Within DFT-r2SCAN, pyrophanite (MnTiO3) in R-3 is found to have a B0 of 178 GPa. As measured, MnTiO3 (R-3) has a bulk modulus of 170 GPa.

orthorhombic TaRuSi in Ima2 was studied in r2SCAN+rVV10, where its theoretical density equals 11.90 g/cm^3, its energy relative to competing phases equals 27 meV atom⁻¹, its cohesive energy per atom equals 7.30 eV/atom and its density of states at the Fermi level equals 0.58 per eV per atom.

Ti2Zn3Al3 in Pmmm was studied in DFT-r2SCAN, where its ΔEf equals -0.40 eV/atom.

cubic KMgBO3 in P2_13 was studied in a hybrid's calculation of manganese's light (HSE06 ΔSCF on r2SCAN+U's structure, scaled to measurement), where its Eem(Mn²⁺) equals 1.96 eV.

tetragonal La2CdBi4 in P-4m2 was studied in r2SCAN+rVV10, where its B0 equals 52 GPa.

Within r2SCANh, cubic PbY16Zn7S32 in P-43m is found to have a ΔEf of -1.98 eV/atom.

Within DFT-r2SCAN, orthorhombic NaCd3O4 in Cmmm is found to have a ΔEf of -1.20 eV/atom.

monoclinic CaFe2(PO4)2 in P2_1/c was studied in r2SCAN+U, where its magnetic moment per atom equals 0.00 Bohr magnetons per atom.

CeCo2As2 in I4/mmm was studied in DFT-r2SCAN, where its theoretical density equals 8.17 g/cm^3, its energy relative to competing phases equals 41 meV atom⁻¹, its cohesive energy per atom equals 4.58 eV/atom and its density of states at the Fermi level equals 0.62 per eV per atom.

Within DFT-r2SCAN, the (201) surface of tetragonal Ti3Be2 in P4/mbm is found to have a workfunction of 4.01 eV.

tetragonal FePt2 in I4_1/amd was studied in DFT-r2SCAN, where its maximum local magnetic moment equals 3.41 μ_B, its μ_0M_s equals 1.08 T, its abs((N_↑ − N_↓)/(N_↑ + N_↓)) at EF equals 32 % and its ferromagnetic stabilization energy relative to the lowest competing magnetic order equals 12 meV per magnetic atom.

Within DFT-HSE06, monoclinic CsSbSe2 in P2_1/c is found to have a theoretical minimum direct energy gap of 2.12 eV and a theoretical E_gap with SO coupling of 1.89 eV.

Within DD-RSH-CAM, zinc-blende InSb in F-43m is found to have a bandgap calculated with the DD-RSH-CAM functional of 0.68 eV. In the lab, it shows a band gap of 0.17 eV (sphalerite, 300 K, direct).

Within DFT-r2SCAN, Zr5S2 in C2/c is found to have a ΔEf of -1.01 eV/atom.

Within the study of a defect (r2SCAN, against HSE06's band edges), the Bi_Se defect in tetragonal ordered Al2CSe0.5S0.5 in I-4 is found to have an energy of formation of the defect with the Fermi energy at the gap centre, in the growth limit that favours it of 3.00 eV and a ΔHf of the defect at EF = E_VBM + Eg/2 on its energetically preferred site, in its most favorable growth limit of 3.00 eV.

MnCo2Ga8 in Cmmm was studied in DFT-r2SCAN, where its ΔEf equals -0.15 eV/atom.

triclinic In3AsSe6 in P-1 was studied in DFT-HSE06, where its theoretical band-gap energy equals 1.43 eV.

orthorhombic PrRu2B in Pnma was studied in DFT-r2SCAN, where its volume per atom equals 15.9 Å^3/atom.

Within DFT-r2SCAN, the (211) surface of orthorhombic MgAu14In in Amm2 is found to have a specific surface energy of 0.82 J/m^2.

CdZn2Te3 in Imm2 was studied in r2SCAN+rVV10, where its magnetic moment per atom equals 0.00 Bohr magnetons per atom.

triclinic BaMg3GeN4 in P-1 was studied in a search for surface states (r2SCAN) (remark: may differ on a face or cut of like energy), where its theoretical total in-gap energy width of surface states equals 1.27 eV, its theoretical intrusion of filled surface bands into the bulk gap equals 0.22 eV and its theoretical band gap narrowing due to unoccupied surface states equals 1.05 eV.

tetragonal UAl2Ge in P4/mmm was studied in DFT-r2SCAN, where its maximum local magnetic moment equals 2.15 μ_B, its μ_0M_s equals 0.00 T, its abs((N_↑ − N_↓)/(N_↑ + N_↓)) at EF equals 0.00 % and its ferromagnetic stabilization energy relative to the lowest competing magnetic order equals -75 meV per magnetic atom.

NbBO4 in I41/amd was studied in DFT-PBEsol, where its theoretical density equals 5.25 g/cm^3 and its energy relative to competing phases equals -71 meV atom⁻¹. Measurements on it find a density of 5.27 g/cm³ (zircon type, X-ray density).

cubic TiGa3 in Pm-3m was studied in DFT-r2SCAN, where its magnetic moment per atom equals 0.00 Bohr magnetons per atom.